Relaxed structures from a DFT study of interstitial W in PbSe (Fm-3m)

They can include metastable forms and reference structures, such as a clean host or a free molecule. Learned potentials proposed many of the starting structures, and made any amorphous part.

A periodic cell (Pb64Se64W), relaxed in r2SCAN+rVV10:
129
Lattice="-12.2813 0 12.2813 0 12.2813 12.2813 -12.2813 12.2813 0" pbc="T T T"
Pb -9.199 9.193 0.224
Se -6.124 6.111 3.011
Se -3.056 3.047 3.056
Pb -9.203 6.126 3.11
Se -9.218 9.207 3.149
Pb -6.138 9.192 3.113
Se -12.282 12.274 3.072
Pb -12.269 15.345 3.076
Se -6.118 3.009 6.117
Pb -9.199 3.1 6.133
Pb -6.134 6.122 6.13
Se -3.014 6.112 6.123
Se -12.323 9.203 6.147
Pb -3.116 9.192 6.137
Se -15.36 12.253 6.141
Pb -12.29 12.282 6.139
Se -9.21 12.32 6.146
Pb -15.336 15.324 6.125
Se -12.259 15.35 6.141
Pb -12.257 6.143 6.154
Se -9.164 6.157 6.167
Pb -9.226 9.217 6.192
Se -6.168 9.161 6.167
Pb -6.154 12.249 6.152
Pb -9.194 0.196 9.194
Se -9.216 3.121 9.215
Pb -6.134 3.098 9.196
Se -12.326 6.135 9.212
Pb -3.111 6.126 9.2
Pb -9.226 6.172 9.223
Se -6.168 6.156 9.16
Se -9.157 9.138 9.159
Se -15.145 9.179 9.186
Pb -12.241 9.196 9.209
Pb -6.191 9.217 9.223
Se -3.147 9.209 9.218
Pb -0.222 9.192 9.197
Pb -9.202 12.226 9.203
Pb -15.327 12.283 9.206
Se -12.299 12.293 9.213
Se -6.146 12.319 9.209
Se -18.455 12.368 9.203
Se -9.185 15.13 9.185
Se -15.334 15.326 9.195
Pb -12.29 15.32 9.204
Se -12.375 18.447 9.209
Pb -18.211 9.385 9.396
Pb -9.39 18.196 9.387
Pb -9.21 9.197 12.242
Se -12.283 3.064 12.282
Se -15.363 6.131 12.259
Pb -12.293 6.129 12.291
Se -9.213 6.135 12.324
Pb -6.155 6.144 12.253
Pb -15.334 9.198 12.293
Se -12.304 9.203 12.306
Se -6.145 9.204 12.321
Se -21.489 12.286 12.298
Pb -18.44 12.3 12.305
Se -15.354 12.271 12.276
Pb -12.29 12.281 12.29
Se -9.211 12.293 12.3
Pb -6.138 12.283 12.289
Se -3.071 12.276 12.282
Se -18.418 15.342 12.262
Pb -15.345 15.335 12.272
Se -12.278 15.346 12.278
Pb -9.205 15.321 12.288
Pb -21.499 15.357 12.314
Se -6.141 15.351 12.257
Se -15.351 18.41 12.264
Pb -12.308 18.433 12.306
Pb -15.369 21.493 12.316
Se -12.299 21.483 12.301
Pb -12.273 24.545 12.274
Se -18.459 9.202 12.381
Se -9.209 18.447 12.373
Se -9.183 9.176 15.147
Pb -15.338 6.115 15.335
Se -15.336 9.188 15.338
Pb -12.294 9.198 15.334
Se -18.417 12.258 15.345
Pb -15.345 12.266 15.344
Pb -9.207 12.282 15.327
Pb -18.416 15.313 15.318
Se -15.337 15.329 15.336
Pb -12.275 15.334 15.343
Se -9.196 15.324 15.334
Pb -6.127 15.324 15.334
Se -18.396 18.387 15.254
Pb -15.323 18.407 15.32
Se -12.26 6.13 15.362
Pb -21.5 12.309 15.369
Se -12.276 12.271 15.355
Se -6.14 12.252 15.36
Se -21.476 15.34 15.354
Pb -21.458 18.442 15.377
Se -12.265 18.409 15.351
Pb -18.452 21.448 15.377
Se -15.352 21.468 15.353
Pb -12.318 21.492 15.369
Pb -15.355 24.541 15.356
Pb -9.402 9.388 18.209
Pb -18.308 18.296 18.303
Se -15.346 12.258 18.417
Pb -12.308 12.301 18.439
Se -18.396 15.252 18.394
Pb -15.321 15.313 18.414
Se -12.264 15.342 18.419
Pb -21.46 15.373 18.45
Se -15.257 18.388 18.395
Pb -18.45 24.523 18.449
Se -12.385 9.201 18.462
Se -9.203 12.371 18.456
Pb -24.537 18.438 18.452
Pb -15.38 21.449 18.451
Se -21.312 18.547 18.551
Se -18.554 21.305 18.55
W -20.404 20.4 20.399
Se -18.555 18.548 21.309
Pb -15.368 12.31 21.499
Se -12.297 12.287 21.49
Se -15.355 15.342 21.476
Pb -18.451 15.372 21.457
Pb -12.316 15.357 21.498
Pb -15.378 18.443 21.457
Se -21.737 21.724 21.738
Pb -15.358 15.347 24.548
Pb -18.452 18.439 24.535

A periodic cell (Pb64Se64W, charge +6), relaxed in r2SCAN+rVV10:
129
Lattice="-12.2813 0 12.2813 0 12.2813 12.2813 -12.2813 12.2813 0" pbc="T T T"
Pb -0.005 0.006 -0.001
Pb -3.062 3.063 0.008
Pb -6.133 6.133 0.14
Pb -9.217 9.217 0.129
Se -9.223 9.22 3.045
Pb -3.07 0.006 3.065
Se -3.075 3.072 3.072
Pb -0.012 3.064 3.058
Pb -9.237 6.118 3.118
Se -6.138 6.136 3.056
Pb -6.124 9.233 3.124
Se -12.285 12.282 3.066
Pb -6.141 0.139 6.137
Se -6.14 3.054 6.136
Pb -12.234 6.12 6.115
Pb -6.138 6.131 6.133
Se -3.06 6.136 6.134
Pb -0.144 6.134 6.129
Pb -15.223 9.217 6.134
Se -12.306 9.22 6.128
Pb -9.226 9.221 6.125
Pb -3.128 9.232 6.119
Pb -6.127 12.227 6.122
Se -15.379 12.26 6.148
Pb -12.315 12.308 6.111
Se -9.223 12.3 6.128
Pb -9.223 15.217 6.127
Pb -15.33 15.325 6.119
Se -12.264 15.376 6.142
Se -9.185 6.172 6.166
Se -6.176 9.185 6.172
Pb -9.214 0.137 9.21
Se -9.215 3.053 9.212
Pb -6.117 3.122 9.234
Pb -15.214 6.133 9.219
Se -12.296 6.136 9.215
Pb -9.218 6.131 9.214
Pb -3.122 6.119 9.233
Se -6.17 6.172 9.182
Se -15.26 9.222 9.223
Pb -12.226 9.233 9.227
Se -9.179 9.185 9.176
Pb -6.13 9.221 9.222
Se -3.05 9.22 9.219
Pb -0.133 9.217 9.213
Pb -9.229 12.227 9.224
Se -12.264 12.268 9.2
Se -6.132 12.3 9.219
Se -18.411 12.372 9.221
Pb -15.28 12.352 9.216
Pb -6.131 15.217 9.219
Pb -12.35 15.283 9.209
Se -9.22 15.264 9.217
Se -15.366 15.368 9.206
Se -12.369 18.415 9.215
Pb -18.069 9.561 9.562
Pb -9.558 18.073 9.555
Pb -6.12 6.119 12.23
Pb -9.232 9.232 12.222
Se -12.28 3.072 12.276
Pb -12.307 6.118 12.303
Se -9.219 6.136 12.293
Se -15.375 6.15 12.259
Se -12.265 9.207 12.261
Se -6.132 9.219 12.302
Se -21.485 12.261 12.254
Se -15.354 12.28 12.278
Pb -12.298 12.3 12.293
Se -9.205 12.268 12.259
Pb -6.116 12.308 12.31
Se -3.07 12.281 12.281
Pb -21.514 15.325 12.302
Pb -15.333 15.336 12.299
Pb -9.213 15.282 12.346
Se -18.427 15.368 12.266
Se -12.277 15.357 12.273
Se -6.146 15.375 12.26
Se -15.365 18.43 12.267
Pb -12.348 18.419 12.343
Pb -15.323 21.517 12.309
Se -12.26 21.487 12.256
Se -18.41 9.222 12.372
Pb -15.279 9.218 12.353
Pb -18.415 12.351 12.352
Se -9.218 18.414 12.365
Pb -9.223 6.133 15.21
Pb -6.138 9.217 15.219
Pb -15.33 6.118 15.326
Pb -12.358 9.219 15.275
Se -9.227 9.222 15.256
Pb -21.521 12.308 15.317
Pb -15.339 12.301 15.334
Pb -9.222 12.352 15.275
Pb -18.424 15.283 15.283
Pb -12.303 15.337 15.329
Pb -6.123 15.324 15.326
Se -18.418 18.414 15.263
Pb -15.29 18.42 15.285
Pb -12.314 21.517 15.319
Se -12.262 6.151 15.371
Se -15.372 9.207 15.368
Se -18.432 12.268 15.368
Se -12.282 12.28 15.35
Se -6.153 12.26 15.375
Se -21.49 15.374 15.367
Se -15.359 15.357 15.355
Se -9.21 15.368 15.362
Se -12.271 18.431 15.361
Se -15.376 21.487 15.373
Pb -9.566 9.561 18.065
Pb -18.078 18.073 18.075
Se -12.376 9.223 18.406
Se -15.373 12.267 18.427
Pb -12.357 12.352 18.41
Se -9.226 12.371 18.407
Se -18.414 15.262 18.411
Pb -15.287 15.282 18.419
Se -12.27 15.368 18.423
Pb -9.238 15.403 18.394
Se -15.266 18.413 18.414
Se -21.334 18.59 18.58
Se -18.587 21.33 18.584
W -19.96 19.96 19.957
Se -18.582 18.59 21.331
Se -21.332 21.332 21.328
Pb -15.322 12.308 21.516
Se -12.258 12.261 21.48
Pb -12.306 15.325 21.51
Se -15.371 15.375 21.486

A periodic cell (Pb64Se64W, charge +5, atomic moments summing to 0.8 μB), relaxed in r2SCAN+rVV10:
129
Lattice="-12.2813 0 12.2813 0 12.2813 12.2813 -12.2813 12.2813 0" pbc="T T T"
Pb -6.152 6.131 0.113
Pb -9.211 9.215 0.1
Se -9.229 9.219 3.043
Se -3.08 3.07 3.066
Pb -0.017 3.067 3.055
Pb -9.238 6.126 3.112
Se -6.14 6.136 3.056
Pb -6.136 9.226 3.119
Se -12.292 12.281 3.059
Pb -6.158 0.117 6.131
Se -6.146 3.058 6.132
Pb -12.24 6.13 6.118
Pb -6.135 6.131 6.127
Se -3.057 6.138 6.131
Pb -0.106 6.139 6.133
Pb -15.269 9.209 6.138
Se -12.318 9.215 6.126
Pb -9.238 9.22 6.119
Pb -3.128 9.222 6.124
Pb -6.138 12.228 6.122
Se -15.384 12.266 6.143
Pb -12.318 12.3 6.105
Se -9.227 12.292 6.124
Pb -9.218 15.232 6.124
Pb -15.335 15.332 6.114
Se -12.269 15.368 6.139
Se -9.182 6.162 6.157
Se -6.187 9.188 6.163
Pb -9.21 0.115 9.204
Se -9.221 3.057 9.206
Pb -6.13 3.12 9.223
Pb -15.258 6.138 9.205
Se -12.308 6.137 9.209
Pb -9.232 6.132 9.211
Pb -3.126 6.128 9.219
Se -6.183 6.161 9.183
Se -15.261 9.22 9.221
Pb -12.238 9.224 9.212
Se -9.178 9.188 9.175
Pb -6.129 9.217 9.219
Se -3.048 9.215 9.212
Pb -0.098 9.209 9.199
Pb -9.232 12.228 9.213
Pb -15.293 12.34 9.21
Se -12.269 12.269 9.196
Se -6.139 12.289 9.213
Se -18.414 12.358 9.215
Pb -6.149 15.229 9.214
Pb -12.352 15.288 9.202
Se -9.227 15.277 9.21
Se -15.373 15.361 9.201
Se -12.377 18.41 9.215
Pb -18.102 9.527 9.527
Pb -9.544 18.103 9.519
Pb -6.129 6.125 12.226
Pb -9.232 9.225 12.219
Se -12.286 3.07 12.273
Se -15.382 6.148 12.257
Pb -12.313 6.118 12.294
Se -9.226 6.135 12.285
Pb -15.291 9.214 12.341
Se -12.269 9.205 12.258
Se -6.137 9.217 12.295
Se -21.49 12.264 12.252
Pb -18.419 12.34 12.338
Se -15.359 12.278 12.274
Pb -12.306 12.296 12.287
Se -9.21 12.268 12.255
Pb -6.121 12.301 12.3
Se -3.075 12.28 12.277
Pb -0.012 12.281 12.273
Pb -21.52 15.33 12.294
Pb -15.341 15.335 12.293
Pb -9.223 15.29 12.333
Pb -3.07 15.346 12.281
Se -18.434 15.364 12.263
Se -12.284 15.354 12.269
Se -6.153 15.372 12.257
Se -15.373 18.428 12.264
Pb -12.35 18.42 12.334
Se -9.23 18.414 12.346
Pb -15.329 21.512 12.297
Se -12.267 21.486 12.259
Se -18.411 9.218 12.362
Pb -9.215 6.133 15.229
Pb -6.157 9.216 15.238
Pb -15.334 6.118 15.326
Pb -12.358 9.215 15.277
Se -9.236 9.221 15.258
Pb -21.528 12.301 15.319
Pb -15.345 12.297 15.327
Se -12.289 12.28 15.344
Pb -9.233 12.342 15.279
Pb -3.077 12.282 15.341
Pb -18.428 15.291 15.287
Pb -12.308 15.337 15.326
Pb -6.129 15.329 15.325
Se -18.416 18.415 15.274
Pb -15.297 18.42 15.286
Pb -12.319 21.513 15.321
Se -12.265 6.149 15.363
Se -15.379 9.205 15.361
Se -18.437 12.268 15.363
Se -6.159 12.261 15.368
Se -21.494 15.372 15.361
Se -15.363 15.354 15.35
Se -9.213 15.366 15.357
Se -12.273 18.429 15.357
Se -15.381 21.486 15.36
Pb -9.544 9.528 18.093
Pb -18.104 18.103 18.101
Se -12.386 9.222 18.398
Se -15.379 12.269 18.422
Pb -12.355 12.341 18.404
Se -9.234 12.358 18.404
Se -18.419 15.276 18.411
Pb -15.296 15.288 18.414
Se -12.274 15.363 18.419
Pb -9.237 15.401 18.395
Se -15.27 18.41 18.406
Se -21.333 18.535 18.537
Se -18.604 21.37 18.544
W -19.962 19.948 19.952
Se -18.592 18.533 21.367
Se -21.323 21.37 21.356
Pb -15.33 12.298 21.511
Se -12.263 12.265 21.475
Pb -12.313 15.331 21.503
Se -15.378 15.367 21.481

A periodic cell (Pb64Se64W, charge +2, atomic moments summing to 1.7 μB), relaxed in r2SCAN+rVV10:
129
Lattice="-12.2813 0 12.2813 0 12.2813 12.2813 -12.2813 12.2813 0" pbc="T T T"
Pb -9.211 9.222 0.013
Pb -6.112 3.09 3.096
Se -3.043 3.068 3.066
Se -6.125 6.145 3.068
Pb -3.05 6.131 3.083
Pb -9.175 6.154 3.104
Pb -12.265 9.227 3.072
Se -9.206 9.225 3.072
Pb -6.135 9.213 3.081
Pb -15.324 12.284 3.052
Se -12.279 12.287 3.16
Se -6.13 3.058 6.149
Pb -6.142 6.129 6.136
Se -3.067 6.132 6.138
Se -12.302 9.21 6.119
Pb -9.197 9.215 6.143
Se -6.148 9.204 6.13
Pb -3.088 9.185 6.144
Se -15.349 12.261 6.111
Pb -12.276 12.276 6.085
Se -9.209 12.28 6.141
Pb -6.141 12.274 6.136
Pb -15.337 15.357 6.136
Pb -9.182 3.09 6.166
Se -9.211 6.147 6.155
Se -12.277 15.346 6.157
Pb -9.203 15.349 6.162
Pb -12.275 18.413 6.155
Pb -15.512 12.253 9.049
Pb -12.311 9.04 9.06
Pb -12.274 3.05 9.244
Se -9.215 3.066 9.236
Se -12.292 6.105 9.227
Pb -9.197 6.129 9.23
Se -6.142 6.131 9.211
Pb -3.088 6.135 9.192
Se -15.415 9.153 9.15
Se -9.257 9.211 9.219
Pb -6.137 9.184 9.191
Se -3.092 9.189 9.19
Pb -21.509 12.282 9.235
Se -18.45 12.26 9.209
Pb -9.087 12.26 9.24
Se -6.098 12.266 9.202
Pb -3.053 12.266 9.226
Se -15.35 15.306 9.212
Se -9.212 15.346 9.246
Pb -18.426 15.355 9.222
Pb -12.287 15.472 9.25
Pb -9.207 18.418 9.21
Se -12.285 18.459 9.22
Pb -12.28 21.504 9.237
Se -12.243 12.31 9.369
W -13.231 11.296 11.333
Se -8.899 12.209 12.197
Se -12.34 15.628 12.225
Pb -15.32 3.047 12.287
Se -12.266 3.118 12.299
Se -15.335 6.101 12.271
Pb -12.271 6.051 12.292
Se -9.198 6.14 12.287
Pb -15.505 9.037 12.252
Se -18.446 9.208 12.259
Pb -9.076 9.232 12.279
Se -6.097 9.2 12.267
Se -12.231 9.33 12.336
Pb -24.504 12.305 12.336
Se -21.403 12.28 12.275
Pb -18.48 12.27 12.279
Se -15.196 12.306 12.319
Pb -5.989 12.283 12.288
Se -2.936 12.284 12.284
Se -18.409 15.342 12.283
Se -6.125 15.348 12.285
Pb -21.436 15.384 12.311
Pb -9.113 15.429 12.306
Pb -15.314 15.47 12.275
Pb -18.41 18.409 12.284
Se -9.19 18.423 12.29
Pb -6.145 18.389 12.285
Se -15.343 18.457 12.276
Pb -12.26 18.546 12.302
Pb -15.327 21.502 12.282
Se -12.269 21.601 12.296
Pb -11.614 12.914 12.943
Se -15.342 9.212 15.307
Se -18.417 12.278 15.347
Se -18.413 18.421 15.348
Se -15.335 21.493 15.312
Se -12.274 6.144 15.366
Se -9.204 9.235 15.36
Pb -21.443 12.3 15.396
Pb -9.115 12.292 15.445
Se -6.135 12.282 15.351
Pb -18.398 15.349 15.357
Se -15.316 15.345 15.351
Pb -24.529 15.389 15.41
Se -21.469 15.36 15.372
Pb -12.255 15.431 15.45
Se -9.18 15.367 15.38
Pb -21.478 18.433 15.363
Pb -15.35 18.417 15.355
Se -12.27 18.426 15.373
Pb -18.406 21.475 15.35
Pb -12.281 9.236 15.488
Pb -15.317 12.259 15.473
Se -12.36 12.214 15.658
Se -9.207 12.283 18.426
Pb -6.159 12.275 18.401
Se -18.417 15.34 18.424
Pb -15.356 15.343 18.429
Se -12.274 15.349 18.439
Se -21.494 18.422 18.429
Pb -18.431 18.403 18.411
Se -15.351 18.401 18.413
Pb -12.275 18.392 18.419
Pb -15.392 21.448 18.383
Pb -21.49 21.476 18.437
Se -18.441 21.485 18.401
Se -12.293 9.202 18.468
Se -15.356 12.266 18.462
Pb -12.271 12.284 18.571
Pb -18.463 21.447 21.45
Pb -18.414 15.341 21.484
Se -15.349 15.311 21.495
Se -18.431 18.4 21.492
Pb -15.386 18.372 21.458
Se -21.534 21.492 21.508
Se -12.276 12.287 21.623

A periodic cell (Pb27Se27W, charge +2, atomic moments summing to 1.7 μB), relaxed in r2SCAN+rVV10 with forces of up to 0.13 eV/Å left:
55
Lattice="9.2109 0 -9.2109 0 9.2109 -9.2109 9.2109 9.2109 0" pbc="T T T"
Se 9.235 9.099 -15.364
Se 15.351 15.4 -15.435
Se 12.346 12.286 -15.3
Pb 9.448 12.103 -15.115
Se 15.491 12.344 -12.537
Pb 15.322 15.385 -12.431
Se 9.224 6.171 -12.328
Se 6.154 9.228 -12.322
Pb 9.206 9.236 -12.308
Se 12.294 9.195 -12.308
Pb 15.35 9.276 -12.338
Pb 12.306 12.258 -12.269
Se 12.302 15.333 -12.303
Se 9.291 12.316 -12.22
Pb 14.863 12.041 -9.677
Pb 9.412 6.47 -9.397
Se 6.141 6.16 -9.286
Pb 15.309 6.199 -9.275
Pb 6.098 9.336 -9.273
Se 6.005 12.322 -9.297
Pb 12.166 15.422 -9.276
Se 9.19 15.508 -9.26
Pb 9.18 0.076 -9.235
Pb 12.244 3.128 -9.246
Se 9.034 3.231 -9.154
Se 12.317 6.219 -9.234
Se 3.076 9.25 -9.238
Se 15.384 9.176 -9.23
Pb 12.242 9.291 -9.246
Se 9.207 9.367 -9.218
Pb 9.102 12.401 -9.217
Se 12.004 12.367 -9.107
W 7.259 4.454 -7.948
Se 9.118 5.916 -6.3
Se 6.16 3.073 -6.249
Se 3.066 6.149 -6.159
Pb 12.198 6.16 -6.17
Pb 3.061 9.224 -6.172
Pb 9.237 9.172 -6.154
Se 12.313 9.211 -6.179
Pb 15.357 9.2 -6.215
Se 6.172 9.273 -6.19
Pb 6.146 12.34 -6.229
Pb 12.213 12.29 -6.157
Pb 9.193 15.334 -6.193
Se 9.237 12.178 -6.113
Pb 5.966 6.426 -5.964
Pb 9.222 6.184 -3.165
Se 3.12 3.079 -3.061
Pb 6.125 3.107 -3.077
Pb 3.033 6.155 -3.125
Se 6.158 6.183 -3.106
Se 9.21 9.226 -3.075
Pb 12.283 9.236 -3.106
Pb 9.215 12.303 -3.134

A periodic cell (Pb27Se27W), relaxed in r2SCAN+rVV10 with forces of up to 0.21 eV/Å left:
55
Lattice="9.2109 0 -9.2109 0 9.2109 -9.2109 9.2109 9.2109 0" pbc="T T T"
Pb 11.649 11.628 -17.85
Se 15.362 15.366 -15.389
Se 9.182 9.196 -15.337
Pb 12.266 9.22 -15.329
Pb 15.332 12.291 -15.293
Pb 12.289 15.34 -15.322
Pb 18.411 15.354 -15.347
Se 12.318 12.389 -15.062
Se 15.409 12.244 -12.354
Pb 6.175 6.142 -12.317
Se 9.236 6.157 -12.291
Se 6.165 9.176 -12.314
Pb 9.205 9.21 -12.269
Se 12.321 9.209 -12.296
Se 9.277 12.305 -12.286
Pb 18.358 12.292 -12.263
Se 12.291 15.346 -12.326
Pb 12.317 18.303 -12.264
Pb 12.254 12.257 -12.167
Se 8.879 3.22 -9.252
Se 3.197 8.857 -9.331
Se 15.355 9.223 -9.254
Pb 9.175 0.022 -9.185
Se 6.171 6.144 -9.229
Pb 9.166 6.141 -9.217
Se 12.292 6.09 -9.235
Pb 6.112 9.101 -9.241
Pb 12.232 9.22 -9.179
Se 9.21 9.253 -9.227
Se 6.036 12.216 -9.224
Pb 9.17 12.305 -9.214
Pb 15.209 12.273 -9.2
Pb 12.299 15.23 -9.235
Se 9.275 15.433 -9.211
Se 12.126 12.149 -9.085
Se 6.136 3.092 -6.222
Se 3.073 6.199 -6.213
Pb 6.163 6.17 -6.161
Se 6.12 9.216 -6.168
Pb 9.23 9.247 -6.151
Pb 3.07 3.096 -6.117
Pb 9.172 3.07 -6.104
Se 9.219 6.133 -6.149
Se 12.281 9.232 -6.145
Pb 15.335 9.212 -6.138
Se 9.183 12.286 -6.115
Pb 3.105 6.216 -3.184
Pb 6.173 3.12 -3.113
Se 6.188 6.155 -3.122
Pb 9.226 6.174 -3.097
Pb 6.191 9.207 -3.121
Se 9.232 9.216 -3.063
Se 3.065 2.994 -3.005
W 3.99 3.987 -0.949
Pb 6.248 6.23 -0.045

A periodic cell (Pb27Se27W), relaxed in r2SCAN+rVV10 with forces of up to 0.17 eV/Å left:
55
Lattice="9.2109 0 -9.2109 0 9.2109 -9.2109 9.2109 9.2109 0" pbc="T T T"
Pb 9.269 9.247 -18.372
Pb 15.476 15.379 -18.289
Pb 9.21 12.239 -15.36
Se 12.366 12.251 -15.387
Se 9.294 9.121 -15.281
Pb 6.204 9.247 -15.289
Pb 15.333 12.269 -15.323
Se 15.432 15.363 -15.228
Se 12.203 9.334 -12.376
Pb 12.139 12.4 -12.415
Se 12.116 15.374 -12.427
Pb 9.057 9.169 -12.25
Pb 18.275 12.265 -12.285
Se 6.132 9.259 -12.159
Pb 15.435 9.301 -12.16
Se 9.172 12.25 -12.208
Se 15.303 12.289 -12.176
Pb 15.183 15.368 -12.242
Se 8.829 6.126 -12.059
W 13.151 7.344 -11.395
Se 12.394 6.111 -9.387
Pb 12.313 15.366 -9.367
Se 12.389 12.297 -9.254
Pb 6.195 3.122 -9.158
Pb 9.196 6.167 -9.18
Se 9.328 9.219 -9.159
Se 3.19 9.258 -9.234
Pb 6.206 9.26 -9.153
Pb 9.231 12.273 -9.233
Se 9.299 3.069 -9.137
Se 6.253 6.154 -9.092
Pb 12.387 9.324 -9.135
Se 6.235 12.291 -9.114
Se 9.33 15.362 -9.14
Se 15.51 9.267 -9.047
Se 3.296 6.125 -6.506
Pb 3.103 9.173 -6.297
Pb 12.278 12.266 -6.282
Pb 12.278 6.141 -6.21
Pb 9.185 9.189 -6.164
Pb 9.189 15.291 -6.168
Se 6.22 3.074 -6.053
Se 9.295 6.081 -6.067
Pb 6.174 6.168 -6.149
Se 12.378 9.196 -6.114
Se 9.275 12.211 -6.083
Se 6.202 9.22 -6.022
Pb 2.356 5.776 -3.772
Pb 12.193 9.243 -3.177
Se 3.077 2.998 -3.064
Pb 9.127 6.144 -3.076
Pb 6.013 3.044 -3.042
Se 5.95 6.117 -2.952
Se 9.264 9.2 -2.993
Pb 3.095 3.041 -0.124

A periodic cell (Pb27Se27W), relaxed in r2SCAN+rVV10:
55
Lattice="9.2109 0 -9.2109 0 9.2109 -9.2109 9.2109 9.2109 0" pbc="T T T"
Se 9.287 9.179 -15.279
Pb 9.234 12.285 -15.343
Se 12.189 12.395 -15.304
Se 15.358 15.156 -15.349
Pb 6.269 8.999 -15.232
Se 12.412 9.212 -12.506
Pb 12.309 12.267 -12.411
Se 15.377 12.252 -12.361
Se 9.236 6.093 -12.261
Pb 9.227 9.175 -12.273
Se 9.23 12.232 -12.272
Pb 6.159 12.279 -12.267
Pb 9.224 15.322 -12.274
Pb 15.336 15.329 -12.257
Se 12.315 15.356 -12.291
Se 6.223 9.176 -12.21
Pb 15.379 9.21 -12.244
Pb 11.878 9.023 -9.624
Se 12.143 12.659 -9.366
Pb 6.331 3.233 -9.28
Pb 2.991 6.439 -9.29
Se 2.967 9.36 -9.32
Se 6.201 12.392 -9.305
Se 9.405 3.116 -9.202
Pb 12.306 3.148 -9.197
Se 6.099 6.232 -9.207
Pb 9.146 6.163 -9.209
Se 12.292 6.218 -9.208
Pb 15.302 6.223 -9.207
Pb 6.054 9.264 -9.194
Pb 18.319 9.279 -9.205
Pb 9.094 12.27 -9.19
Se 9.203 15.358 -9.182
Se 8.992 9.214 -9.091
Se 15.179 9.291 -9.078
W 13.285 10.991 -8.213
Se 5.948 2.703 -6.328
Se 12.419 9.29 -6.324
Se 3.083 6.238 -6.19
Pb 12.292 6.23 -6.195
Pb 3.094 9.272 -6.231
Pb 9.243 15.333 -6.164
Pb 6.149 6.118 -6.136
Se 9.212 6.115 -6.109
Se 6.226 9.024 -6.065
Pb 9.254 9.22 -6.121
Pb 6.18 12.229 -6.111
Se 9.131 12.256 -6.124
Pb 3 3.24 -5.961
Pb 12.299 9.274 -3.184
Se 6.175 6.109 -3.074
Pb 3.08 6.16 -3.143
Pb 0.044 3.054 -3.036
Se 9.267 9.171 -3.028
Se 3.09 3.112 -2.886

A periodic cell (Pb64Se64W, charge +1, atomic moments summing to 2.4 μB), relaxed in r2SCAN+rVV10 with forces of up to 0.10 eV/Å left:
129
Lattice="-12.2813 0 12.2813 0 12.2813 12.2813 -12.2813 12.2813 0" pbc="T T T"
Se -6.068 6.052 2.776
Pb -3.106 6.101 3.03
Se -9.243 9.213 3.041
Pb -9.25 12.281 3.035
Se -3.091 3.06 3.106
Pb -0.008 3.067 3.067
Se -12.301 12.279 3.069
Pb -6.768 6.663 5.519
Se -6.302 2.984 5.98
Se -12.293 9.213 6.134
Pb -9.3 9.254 6.115
Se -15.39 12.258 6.149
Pb -12.299 12.256 6.133
Se -9.251 12.253 6.128
Pb -9.227 15.345 6.132
Se -9.511 6.049 6.217
Se -3.26 6.18 6.189
Pb -3.123 9.255 6.153
Se -6.089 9.438 6.193
Pb -15.238 15.206 6.154
Se -12.269 15.355 6.159
Pb -12.284 18.4 6.152
W -5.25 4.891 7.035
Se -6.095 6.181 9.024
Se -9.178 3.059 9.193
Se -12.295 6.13 9.227
Pb -9.255 6.101 9.179
Se -15.357 9.196 9.207
Pb -12.29 9.192 9.214
Se -9.214 9.2 9.177
Se -3.062 9.221 9.222
Pb -6.132 9.255 9.16
Pb -15.332 12.25 9.234
Se -18.417 12.26 9.176
Se -12.279 12.264 9.208
Pb -9.215 12.26 9.201
Se -6.141 12.314 9.195
Pb -3.077 12.283 9.207
Pb -12.268 15.318 9.246
Se -9.189 15.348 9.195
Se -12.246 18.406 9.217
Pb -18.413 15.207 9.327
Se -15.302 15.317 9.263
Pb -15.252 18.427 9.314
Pb -9.226 9.199 12.248
Pb -6.154 12.26 12.248
Se -6.133 15.337 12.208
Se -12.275 3.061 12.29
Pb -9.218 3.068 12.277
Se -15.339 6.13 12.271
Pb -12.285 6.132 12.281
Se -9.204 6.134 12.286
Se -18.432 9.213 12.271
Pb -15.352 9.193 12.276
Se -12.287 9.201 12.28
Se -6.149 9.199 12.274
Pb -3.089 9.208 12.282
Se -21.496 12.28 12.264
Pb -18.433 12.256 12.266
Se -15.357 12.264 12.287
Pb -12.286 12.255 12.281
Se -9.218 12.272 12.27
Se -3.076 12.275 12.278
Pb -0.01 12.267 12.275
Pb -15.319 15.317 12.297
Se -12.264 15.344 12.301
Pb -9.213 15.33 12.266
Pb -3.06 15.334 12.274
Se -18.407 15.355 12.294
Pb -18.415 18.4 12.282
Se -15.349 18.406 12.32
Pb -12.277 18.417 12.288
Se -9.214 18.418 12.285
Se -12.294 21.484 12.272
Pb -6.153 15.356 15.197
Se -18.414 18.404 15.246
Pb -9.25 6.139 15.316
Pb -12.318 9.2 15.34
Se -9.239 9.211 15.326
Pb -6.175 9.221 15.293
Pb -18.451 9.255 15.264
Se -18.438 12.254 15.315
Se -12.296 12.272 15.348
Pb -9.233 12.285 15.332
Se -6.156 12.262 15.322
Pb -3.103 12.262 15.332
Se -21.506 15.345 15.341
Pb -18.434 15.346 15.338
Se -9.231 15.362 15.334
Pb -9.302 18.419 15.264
Pb -12.316 21.502 15.322
Se -12.28 6.134 15.362
Se -15.388 9.2 15.351
Pb -15.365 12.26 15.351
Se -15.37 15.348 15.375
Pb -12.299 15.329 15.353
Pb -15.388 18.414 15.359
Se -12.281 18.418 15.352
Se -15.377 21.484 15.356
Se -12.29 9.199 18.417
Pb -9.272 9.22 18.391
Se -15.371 12.313 18.425
Pb -12.318 12.26 18.412
Se -9.244 12.261 18.41
Pb -18.452 12.363 18.395
Pb -15.395 15.344 18.418
Se -12.357 15.336 18.432
Se -18.45 15.421 18.395
Pb -9.369 15.354 18.413
Se -21.601 18.404 18.433
Pb -18.494 18.42 18.355
Se -15.484 18.427 18.427
Pb -12.437 18.416 18.416
Se -18.44 21.465 18.406
Pb -15.403 21.46 18.412
Pb -18.455 24.443 18.392
Se -18.421 18.429 21.365
Pb -18.435 21.46 21.442
Pb -12.284 9.207 21.477
Se -12.288 12.275 21.49
Pb -9.234 12.262 21.463
Pb -18.429 15.344 21.452
Pb -12.293 15.333 21.505
Se -15.328 15.353 21.518
Pb -21.489 18.414 21.46
Pb -15.361 18.406 21.487
Se -21.49 21.483 21.47
Pb -18.432 18.415 24.412
Pb -21.525 21.502 24.531
